## Pa4OsTe3 in Im-3m
r²SCAN results
maximum local magnetic moment: 1.46 Bohr magnetons
magnetisation μ_0M: 0.49 T
spin polarization ratio at the Fermi energy (absolute value): 70 %
lowest energy among non-FM spin configurations, referenced to FM: 59 meV per magnetic atom

## Cl2·H2O in P21
r²SCAN+D4 results
calculated bandgap energy: 3.1 eV

## Zr6Pt16Si7 in Fm-3m
r²SCAN results
density: 14.04 g cm⁻³
energy above the lowest-energy combination of other phases: 49 meV/atom
cohesion energy: 6.47 eV/atom
DOS(E_F): 0.35 per eV per atom

## Lu2TiO5 in C2/c
r²SCAN results
density: 7.91 g cm⁻³
energy above the lowest-energy combination of other phases: 65 meV/atom
cohesion energy: 7.08 eV/atom

## MgCuSn in Pnma
r²SCAN results
cell volume per atom: 19 Å^3/atom
lab value: MgCuSn (F-43m): volume 20.09 Å³/atom (diffraction)

## edgarite (FeNb3S6) in P6322
GGA-PBE results
density: 5.23 g cm⁻³
energy above the lowest-energy combination of other phases: -15 meV/atom
cohesion energy: 5.47 eV/atom
DOS(E_F): 0.11 per eV per atom
lab value: density 4.98 g/cm³ (edgarite)

## LaCuAl3 in I4mm
GGA-PBE results
bulk modulus B: 81 GPa

## LiCaMg in Cmcm
r²SCAN results
E_f: -0.1 eV/atom